Computed values

Crystal & Space group & Case & Method & Calculated band gap by DD-RSH-CAM [eV] & experiment \\
\hline
BeB$_{2}$C$_{2}$ & Pmmn, #59 & atoms: as cut & DD-RSH-CAM & 1.27 & - \\
chalcopyrite CuGaS2 & I-42d & - & DD-RSH-CAM & 2.97 & band gap = 2.38 eV (chalcopyrite, 298 K) \\
ZnGa$_{2}$GeN$_{4}$ & I$\bar{4}$2m, #121 & - & DD-RSH-CAM & 3.49 & ZnGa2GeN4 (alloy, P63mc): band gap = 3.02 eV \\
La$_{3}$GaO$_{6}$ & Cmc2$_{1}$, #36 & - & DD-RSH-CAM & 6.77 & - \\
Na$_{3}$Mg$_{2}$SbS$_{6}$ & C2/m, #12 & - & DD-RSH-CAM & 2.68 & - \\
Mg2SeS & P-4m2 & - & DD-RSH-CAM & 4.78 & - \\
HfSiO$_{4}$ & I4$_{1}$/amd, #141 & - & DD-RSH-CAM & 9.00 & HfSiO4 (amorphous): band gap = 6.0 eV \\
SbOF & Pbca & - & DD-RSH-CAM & 5.62 & - \\